We ran PBEsol on olivine-type magnesium thioaluminate (+0.75% (010) biaxial strain) and found that its volume is 19.1 Å³ per atom. Experimentally, unstrained MgAl2S4 (Pnma) has a volume of 19.10 Å³/atom (diffraction).
We ran PBEsol on ZrTiGe2 (Pmma) and found that its formation energy is -0.60 eV per atom.
We ran PBE on Ag₆SiWO₈ (No. 146) (remark: doubtful) and found that its hole mass (harmonic mean over directions) is 3.930 m_e.
When AlB₆N₄Sb₃ (No. 8) is calculated with PET-MAD-S 1.6 (machine-learned potential), the volume is 12.2 Å³ per atom.
When Hg₄Zn₄S₅Se₃ (No. 8) is calculated with PBEsol, the shortest distance from Hg to its first shell of neighbours is 2.523 Å and the longest distance from Hg to its first shell of neighbours is 2.644 Å.
We ran r2SCAN on Au₄PbSnP₄ (No. 38) (-0.75% (001) biaxial strain) and found that its volume is 20.7 Å³ per atom.
We ran PET-OMat-S (machine-learned potential) on WNb3 (P4/mmm) and found that its lowest optical phonon at the zone centre (negative if imaginary) is 134.3 cm⁻¹.
When tetragonal tungsten(VI) oxide (No. 130) (+2.4% (001) biaxial strain) is calculated with PBEsol (remark: doubtful), the hole mass (harmonic mean over directions) is 1.678 m_e.